{"formula": "CoSi4", "sg": "P-3m1", "xc": "r2SCAN", "volume per atom [Å^3/atom]": 15.0}
{"formula": "Ti8IrPt7Ge8", "sg": "Imm2", "xc": "r2SCAN", "volume per atom [Å^3/atom]": 17.3}
{"formula": "RbSeS", "sg": "P-1", "xc": "r2SCAN+rVV10", "volume per atom [Å^3/atom]": 31.7}
{"formula": "Hf2ReIr", "sg": "Fm-3m", "xc": "r2SCAN", "volume per atom [Å^3/atom]": 17.3}
{"formula": "LaNiO3", "sg": "Pnma", "xc": "r2SCAN", "volume per atom [Å^3/atom]": 11.3, "experimental value": "LaNiO3 (R-3c): volume = 11.25 Å³/atom (diffraction)"}
{"formula": "Ba3O(TeO3)2", "sg": "C2/c", "xc": "r2SCAN", "volume per atom [Å^3/atom]": 21.2}
{"formula": "GdAg4Ir3(SO4)8", "sg": "C2/m", "xc": "r2SCAN", "volume per atom [Å^3/atom]": 13.1}
{"formula": "Rb3SeS4", "sg": "C2", "xc": "r2SCAN+rVV10", "volume per atom [Å^3/atom]": 29.8}
{"formula": "CuIn5Te8", "sg": "P-42m", "xc": "r2SCAN+rVV10", "volume per atom [Å^3/atom]": 34.1}
{"formula": "MoPd", "sg": "P4/nmm", "case": "non-spin-polarized", "xc": "r2SCAN", "volume per atom [Å^3/atom]": 15.1}
{"formula": "RbB4CN3", "sg": "Pmma", "xc": "r2SCAN", "volume per atom [Å^3/atom]": 14.2}
{"formula": "Sr5Ge3", "sg": "P4/ncc", "xc": "r2SCAN", "volume per atom [Å^3/atom]": 32.9, "experimental value": "Sr5Ge3 (I4/mcm): volume = 32.61 Å³/atom (298 K, diffraction)"}
{"formula": "Na3Ti14N18", "sg": "P-31m", "xc": "r2SCAN", "volume per atom [Å^3/atom]": 10.2}
{"formula": "W9As", "sg": "P4/nmm", "xc": "r2SCAN", "volume per atom [Å^3/atom]": 16.4}
{"formula": "Fe2CoRu", "sg": "F-43m", "xc": "r2SCAN", "volume per atom [Å^3/atom]": 12.4}
{"formula": "Ca5Sb3", "sg": "P6_3/mcm", "xc": "r2SCAN", "volume per atom [Å^3/atom]": 31.0, "experimental value": "volume = 31.02 Å³/atom (diffraction)"}
{"formula": "Sr2Fe2O5", "sg": "Ima2", "xc": "r2SCAN", "volume per atom [Å^3/atom]": 13.5, "experimental value": "volume = 13.57 Å³/atom (diffraction)"}
{"formula": "Ba2CaZrH2O4", "sg": "P4/mmm", "xc": "r2SCAN", "volume per atom [Å^3/atom]": 15.6}
{"formula": "K16B8O21", "sg": "P1", "xc": "HSE06", "volume per atom [Å^3/atom]": 15.6}
{"formula": "Mo2CuZn2Ga", "sg": "C2/m", "xc": "r2SCAN", "volume per atom [Å^3/atom]": 13.5}
{"formula": "Ba5Sr2O5(O2)2", "sg": "I4/mmm", "xc": "r2SCAN", "volume per atom [Å^3/atom]": 18.8}
{"formula": "CuMnCrO4", "sg": "P4_122", "xc": "r2SCAN+U", "volume per atom [Å^3/atom]": 10.3}
{"formula": "Mg11As4Se5", "sg": "I-4m2", "xc": "r2SCANh", "volume per atom [Å^3/atom]": 25.0}
{"formula": "O1-NiO2", "xc": "r2SCAN+U", "volume per atom [Å^3/atom]": 10.3}